compound; symmetry; system; theory; remark; result; expt.
rhombohedral Al2BaO6Sn; R-3; -; PBEsol; -; electron band mass 0.42 m₀; -
trigonal GeRu2Si; P3m1; -; optPBE-vdW; -; calculated energy gap 0.00 eV; RuSi0.5Ge0.5 (alloy, P213): band gap = 0.2 eV (electrical transport)
Hf5Sb4; I4/m; -; r²SCAN; -; electronic density of states near the Fermi level (within about 0.2 eV) 0.846 states/eV per atom; -
hexagonal CNb2Si; P63/mmc; -; SevenNet-l3i5 (machine-learned potential); -; "elastic stiffness constant C44 128.2 GPa; νH 0.287; longitudinal sound velocity vl (polycrystalline) 6.652 km s⁻¹; transverse sound velocity vt of the polycrystalline aggregate 3.635 km s⁻¹; θD from elastic constants 498.7 K"; -
HfZrN2; P-6m2; -; HSE06; doubtful: it includes the strain energy of another functional's geometry; E_form -1.79 eV/atom; -
trigonal MnO6PbTe; P312; -; revTPSS; not the ground state; maximum local spin moment 2.728 Bohr magnetons; -
tetragonal N3Ti2Y; I4/mmm; in the unit cell of YZr2N3; PBEsol+DMFT; -; "maximum PM-phase persistent d-shell moment 0.142 Bohr magnetons; maximum equal-time d-shell moment 1.428 Bohr magnetons; quasiparticle mass enhancement 1.276"; -
orthorhombic AgAlTe2 (silver aluminum telluride); Amm2; -; LAK; doubtful: it includes the strain energy of another functional's geometry; relative energy E_rel (reference: I-42d ordering) 120.2 meV per atom; -